HSE06@PBE run on RbAuSe in Cmcm, +0.8% biaxial strain in the (100) plane finished: theoretical lowest direct band-gap energy E_dir = 2.821 eV
r2SCAN+D4 run on MgCd2Se3 in P3m1, No. 156 finished: theoretical lowest direct band-gap energy E_dir = 1.546 eV
rev-vdW-DF2 run on In3Ga2P3As2 in Imm2, No. 44 finished: theoretical lowest direct band-gap energy E_dir = 0.233 eV
HSE06@PBE run on yttrium orthoniobate in P21/c, No. 14, (100) in-plane biaxial strain of -1% finished: theoretical lowest direct band-gap energy E_dir = 4.167 eV; vs experiment: unstrained YNbO4 (C2/c): band gap 4.1 eV
PBE run on ordered MoS0.5Se1.5, two-dimensional structure, εyy = +2%, other strain components zero, y in-plane and ⊥ shortest lattice vector finished: theoretical lowest direct band-gap energy E_dir = 1.367 eV
GW (G0W0 from PBE) run on SiH in P-3m1 finished: theoretical lowest direct band-gap energy E_dir = 3.231 eV
HSE06@PBE run on MgSnO2 in P4mm, No. 99 finished: theoretical lowest direct band-gap energy E_dir = 2.937 eV
HSE06 run on Sc3GaN4 in C2/m finished: theoretical lowest direct band-gap energy E_dir = 2.397 eV
r2SCAN run on TaVO5 in Pm, No. 6 finished: theoretical lowest direct band-gap energy E_dir = 1.471 eV
HSE06 run on ZnSnBr6, sheet, +1% biaxial strain in its plane finished: theoretical lowest direct band-gap energy E_dir = 3.234 eV
HSE06@PBE run on HfGePbO6 in P2, No. 3 finished: theoretical lowest direct band-gap energy E_dir = 3.759 eV
HSE06@PBE run on TlInSeTe in Ima2, No. 46, (010) in-plane biaxial strain of +1% finished: theoretical lowest direct band-gap energy E_dir = 0.798 eV
PBE+rVV10L run on Sr2SnTiO6 in P4/mmm, No. 123 finished: theoretical lowest direct band-gap energy E_dir = 2.265 eV
GW (G0W0 from PBE) run on Sn2OF2 in C2/m, No. 12 finished: theoretical lowest direct band-gap energy E_dir = 3.602 eV
vdW-DF-C09 run on Sc2TaVO8 in I-4, No. 82, -3% (001) biaxial strain, out-of-plane dimension fixed finished: theoretical lowest direct band-gap energy E_dir = 2.583 eV
LDA run on Pb2HfZrO6 in P4/mmm, No. 123, cell parameters taken from Pb2HfTiO6 finished: theoretical lowest direct band-gap energy E_dir = 2.276 eV
LDA run on ordered Ga0.8Al0.2N in Cm, No. 8 finished: theoretical lowest direct band-gap energy E_dir = 2.089 eV; vs experiment: Ga0.8Al0.2N (alloy, P63mc): band gap 3.81 eV (film, photoluminescence peak)
rev-vdW-DF2 run on Sn2OH2 in C2/m, No. 12, (010) in-plane biaxial strain of -0.75% finished: theoretical lowest direct band-gap energy E_dir = 0.348 eV
HSE06 run on strontium zirconium oxide in Imma, No. 74 finished: theoretical lowest direct band-gap energy E_dir = 5.254 eV
HSE06@PBE run on tetragonal lanthanum oxide chloride in P4/nmm, No. 129, +4.5% (100) biaxial strain, out-of-plane dimension fixed finished: theoretical lowest direct band-gap energy E_dir = 6.829 eV
PBE0@PBE run on ordered Sn0.125Ge0.875Se in Cm, No. 8, +2.4% (001) biaxial strain, out-of-plane dimension fixed finished: theoretical lowest direct band-gap energy E_dir = 2.419 eV
HSE06@PBE run on α-PbO2-type SnO2 in Pbcn finished: theoretical lowest direct band-gap energy E_dir = 3.000 eV; vs experiment: SnO2 (Pbcn): band gap 3.74 eV (film, optical transmission)
PBE run on Mg2TiGeO6 in R3, No. 146, (0001) in-plane biaxial strain of +1% finished: theoretical lowest direct band-gap energy E_dir = 3.259 eV
PBE run on Pb2SSe, sheet, +2% biaxial strain in its plane finished: theoretical lowest direct band-gap energy E_dir = 1.545 eV